DFT results

formula  space group  case  functional  remark  result  experimental value
rock-salt NaCl  Fm-3m  -  HSE06+D3  -  calculated least direct gap 6.77 eV  band gap 8.5 eV
Na2ZnSn2S6  Fdd2  -  revPBE  -  lattice constant a 13.284 Å; lattice constant b 24.500 Å; lattice constant c 7.600 Å  a = 12.951, b = 23.58, c = 7.285 Å (293 K, diffraction, on the paper's own axes)
TlAsSe2  P21/c  -  SCAN  -  lattice constant a 6.325 Å; lattice constant b 24.101 Å; lattice constant c 12.633 Å; cell angle β 108.91 degrees  -
Pb5S2I6  C2/m  r2SCAN+rVV10 optimized structure  DD-r2SCANH with spin-orbit coupling  -  calculated least direct gap 2.31 eV  optical gap 2.0 eV (approximate value, reflection spectra)
Ni3V2O8  Cmce  -  r2SCAN meta-GGA  -  bulk modulus 146 GPa  bulk modulus 143 GPa (powder, high-pressure X-ray diffraction to 7.6 GPa)
rock-salt AgBr  Fm-3m  -  HSEsol  without LO-TO splitting  highest zone-center phonon frequency 82 cm-1  highest zone-centre phonon 79 cm⁻¹ (290 K, far-infrared reflection)
2H-WSe2  -  -  HSEsol  -  calculated least direct gap 2.09 eV  smallest direct gap 1.73 eV (2H)
InSb2S4Cl  C2/m  -  HSE06+D3  -  calculated least direct gap 2.22 eV  band gap 1.8 eV (UV-vis diffuse reflectance)
KTP-type RbTiO(AsO4)  -  -  revPBE  -  lattice constant a 13.606 Å; lattice constant b 6.851 Å; lattice constant c 11.005 Å  a = 13.261, b = 6.679, c = 10.769 Å (295 K, diffraction, on the paper's own axes)
tetragonal TiRh  -  -  rev-vdW-DF2  -  formation energy -0.75 eV/atom  TiRh (phase not stated): formation enthalpy -143 kJ/mol (calorimetry at 1400 K, high-temperature mixing calorimetry)
Li2GeO3  Cmc21  -  HSE06 hybrid DFT  -  elastic constant C33 138 GPa; elastic constant C44 57.2 GPa; elastic constant C66 38.6 GPa  -
tetragonal TlInTe2  I4/mcm  -  DFT-LDA  -  formation energy -0.31 eV/atom  -
zincblende ZnS  F-43m  -  PBE+D3  -  TO phonon at Γ 278 cm⁻¹  zone-centre TO phonon 282 cm⁻¹ (zincblende)
LiCa3OsO6  R-3c  -  PBE0  -  calculated least direct gap 3.50 eV  -
Li2Mo2O5(SeO3)2  Pmn21  -  HSE06+D3  -  calculated least direct gap 3.84 eV  -
V5Ge3  I4/mcm  -  HSEsol  in its own antiferromagnetic order  net magnetic moment 0.00 μB/atom  -